Simulation summary

orthorhombic Sr2Mg3O5 (space group Immm, no. 71), +1.6% [001] uniaxial strain by PBEsol => calculated bandgap 1.8 eV
trigonal SrMgIn2Zn2 (space group P-3m1, no. 164), cell parameters taken from SrMgAg2Zn2 by HSE06 => calculated bandgap 0.0 eV
trigonal InAl2NAs2 (space group P3m1, no. 156), (0001) in-plane biaxial strain of -3% by LDA => calculated bandgap 0.0 eV
double perovskite Cs2NaYI6 by HSE06 => calculated bandgap 4.2 eV; vs measured: Cs2NaYI6 (P21/c): optical gap = 3.65 eV (powder, diffuse reflectance)
orthorhombic Sr2CuO3 (distrontium cuprate) (space group Immm, no. 71), (001) in-plane biaxial strain of -1.2% by r2SCAN => calculated bandgap 0.0 eV; vs measured: unstrained Sr2CuO3 (single-chain cuprate, Immm): band gap = 1.5 eV
In4PN2Sb (space group P-4m2) by HSE06 => calculated bandgap 0.0 eV
monoclinic Sc3Al3PNO6 (space group Cm, no. 8) by DSH => calculated bandgap 3.5 eV
cubic BN (boron nitride) (space group F-43m, no. 216), applied [110]–[001] shear of +0.75% by HSE06 => calculated bandgap 5.9 eV; vs measured: unstrained BN (zincblende, F-43m): band gap = 6.4 eV (300 K)
trigonal Sn4S2Se5Te (space group P3m1, no. 156) by HSE06 => calculated bandgap 0.0 eV
ZrW2AlC2 (space group P63/mmc) by LDA => calculated bandgap 0.0 eV
tetragonal ZnWO4 (zinc tungstate) (space group I4_1/a, no. 88) by DD-RSH-CAM => calculated bandgap 4.7 eV
tetragonal NbNi (space group P4/mmm, no. 123), cell parameters taken from VNi by HISS => calculated bandgap 0.0 eV
rhombohedral Al5P3As2 (space group R3m, no. 160) by rSCAN => calculated bandgap 1.7 eV
tetragonal MoNi6Al (space group P4/mmm, no. 123) by HSE06 => calculated bandgap 0.0 eV
monoclinic NbPtGe (space group P2_1/m, no. 11) by HSE06 => calculated bandgap 0.0 eV; vs measured: NbPtGe (Pnma): band gap = 0 eV (metallic, no gap)
ilmenite-type calcium stannate by CAM-B3LYP => calculated bandgap 8.0 eV; vs measured: band gap = 4.4 eV (powder, optical absorption)
trigonal As2GaN3 (space group P3m1, no. 156) by PBEsol (remark: doubtful: the gap is so narrow that the bands may be crossed or inverted) => calculated bandgap 0.0 eV
rhombohedral Si3Ge7 (space group R3m, no. 160) by HSE06 => calculated bandgap 0.9 eV
CoNi2Cd3 (space group P4/mmm) by r2SCAN => calculated bandgap 0.0 eV
monoclinic Na2SnZrS4 (space group P2/m, no. 10) by BEEF-vdW => calculated bandgap 0.0 eV
tetragonal K2MnCl4Br2 (space group I4/mmm, no. 139), (001) in-plane biaxial strain of +2.4% by DD-r2SCANH => calculated bandgap 2.1 eV
cubic NiPd3Si8 (space group Pm-3m, no. 221) by HSEsol => calculated bandgap 0.0 eV
orthorhombic Hf3Rh6Zn2Ga (space group Immm, no. 71), at 10 GPa by HSE06 => calculated bandgap 0.0 eV
trigonal Al2GaP3Ge3S3 (space group P31m, no. 157) by r2SCAN+D3(BJ) => calculated bandgap 1.2 eV
rhombohedral Sr4N2HCl (space group R-3m, no. 166) by HSE06 => calculated bandgap 2.9 eV
tetragonal Cs2K2OIBr (space group I4mm, no. 107), cell parameters taken from Cs2Rb2OIBr by evGW0@PBEsol => calculated bandgap 3.1 eV
tetragonal V3O4 (space group I4/mmm, no. 139), cell parameters taken from Ti3O4 by HSE06 (remark: doubtful) => calculated bandgap 0.0 eV
WMo5N3 (space group P3m1) by optB88-vdW => calculated bandgap 0.0 eV
trigonal Al3PAsSb (space group P3m1, no. 156), (11-20) in-plane biaxial strain of +1.6% by HSE06 => calculated bandgap 1.0 eV
orthorhombic Ti2In (space group Cmcm, no. 63), (001) in-plane biaxial strain of -2.25% by HSEsol => calculated bandgap 0.0 eV
2H-SnS2 (space group P-3m1), at 3 GPa by LDA => calculated bandgap 0.7 eV; vs measured: SnS2 (P-3m1) at ambient pressure: band gap = 2.2 eV (298 K, direct)
orthorhombic CaHfNb2B8 (space group Immm, no. 71) by PBEsol => calculated bandgap 0.0 eV